DFT results

Task: estimate the SevenNet-l3i5 (machine-learned potential) result for Cu2CdGeTe4 (I-4) (-4.5% biaxial strain in the (001) plane).
Answer: mean atomic volume 28.6 Å^3/atom

Q: What does PBEsol give for Y6CP2S3 (C2/m) (+1.5% shear strain between [100] and [010])?
A: The density of states N(E) averaged over approximately EF ± 0.4 eV is 0.248 states/eV per atom, the energy difference ΔE with respect to the unstrained lattice is 0.764 meV/atom and the shear stress is 0.801 GPa.

Task: estimate the PET-OMat-S+D3(BJ) (machine-learned potential) result for LiY2RuO6 (C2/m) (at 20 GPa).
Answer: mean atomic volume 9.9 Å^3/atom

Q: What does r2SCAN give for Pb2Si2CGe3 (No. 35)?
A: The density of states N(E) averaged over approximately EF ± 0.2 eV is 0.344 states/eV per atom.

Task: estimate the MACE-MPA-0 (machine-learned potential) result for CaScMn2Ge2 (No. 164).
Answer: frequency of the lowest Γ-point optical mode (negative values denote imaginary frequencies) 90.91 cm⁻¹

Q: What does optB86b-vdW give for Nb3C (No. 63)?
A: The density of states N(E) averaged over approximately EF ± 0.2 eV is 0.489 states/eV per atom.

Experimentally, V3Te4 (C2/m) has a = 14.099, b = 3.715, c = 6.687 Å (single crystal, single-crystal diffraction, on the paper's own axes).
Q: What does PBEsol give for V3Te4 (C2/m)?
A: The unit-cell parameter a is 14.01 angstrom, the unit-cell parameter b is 3.563 angstrom, the c-axis length is 6.570 angstrom, the mass density is 7.467 g/cm^3, the average distance from each atom to its closest neighbor is 2.644 angstrom and the β (conventional cell) is 115.9 deg.

Q: What does rev-vdW-DF2 give for Hf2SnS4Se2 (No. 156) (+1.5% biaxial strain in the (0001) plane, other dimensions held)?
A: The median photon energy hν for optical transitions is 4.023 eV, the energy difference ΔE with respect to the unstrained lattice is 4.705 meV/atom and the direction-averaged in-plane stress σip (positive for tension) is 2.196 GPa.

Task: estimate the BEEF-vdW result for Ti2CrSi6 (No. 21).
Answer: enthalpy of formation -0.44 eV per atom

Q: What does PBEsol give for LuZnPO (No. 166) (remark: doubtful)?
A: The static dielectric constant ε0 is 19.0.

Q: What does HSE06 give for Ni5Ag3 (Cmmm) (remark: doubtful)?
A: The enthalpy of formation is 0.10 eV per atom.

Task: estimate the r2SCAN result for AuPTe (No. 8) (remark: doubtful: it relaxed to a cell whose proportions differ from the given one's by over 8%).
Answer: density of states N(E) averaged over approximately EF ± 0.2 eV 0.234 states/eV per atom and mean Fermi velocity ⟨vF⟩ 6.452 10⁵ m/s

Q: What does PET-MAD-S 1.6 (machine-learned potential) give for Y3RuPb3Ge2 (P-62m)?
A: The mean atomic volume is 23.6 Å^3/atom.

Q: What does PBEsol give for Ga3Al2P4Sb (No. 160)?
A: The enthalpy of formation is -0.36 eV per atom.

Q: What does MGGAC give for NbPd2 (No. 71) (+2% uniaxial strain along [100])?
A: The density of states N(E) averaged over approximately EF ± 0.2 eV is 0.592 states/eV per atom and the mean Fermi velocity ⟨vF⟩ is 5.350 10⁵ m/s.

Q: What does r2SCAN+rVV10 give for Cs2N2F (No. 12)?
A: The density of states N(E) averaged over approximately EF ± 0.2 eV is 0.467 states/eV per atom.

Task: estimate the PET-OMat-S (machine-learned potential) result for Sn3PbTe4 (No. 221) (at 1.5 GPa).
Answer: mean atomic volume 32.4 Å^3/atom

Task: estimate the LDA result for BeAg2GeS4 (No. 121) (remark: doubtful: it includes the strain energy of another functional's geometry).
Answer: enthalpy of formation -0.45 eV per atom

Task: estimate the PBEsol+SOC result for ErPt2Zn3 (P6/mmm).
Answer: magnetic moment per atom 0.40 Bohr magnetons per atom

Q: What does HSE06 give for Tl2PbF2I4 (No. 139)?
A: The computed lowest direct band-gap energy E_dir is 1.192 eV and the hole conductivity effective mass (directional harmonic mean) is 0.929 m_0.

Task: estimate the HSE06 result for Pb2CN2Cl2 (No. 12).
Answer: computed band gap 3.28 eV

Q: What does PET-OMat-S (machine-learned potential) give for Ag4SiGeS6 (P1)?
A: The G_Hill is 15.59 GPa, the isotropic Young's modulus in the Voigt–Reuss–Hill (VRH) scheme is 42.40 GPa, the Poisson's ratio (Voigt–Reuss–Hill average) is 0.359, the longitudinal wave speed cL in a polycrystal is 3.974 km s⁻¹, the transverse sound velocity vt of the polycrystalline aggregate is 1.862 km s⁻¹ and the ΘD (elastic) is 221.7 K.

Q: What does PBEsol give for Be2SnSiP4 (No. 82)?
A: The enthalpy of formation is -0.29 eV per atom.

Q: What does PET-OMat-S (machine-learned potential) give for NiAuPd3In (No. 187)?
A: The frequency of the lowest Γ-point optical mode (negative values denote imaginary frequencies) is -55.02 cm⁻¹.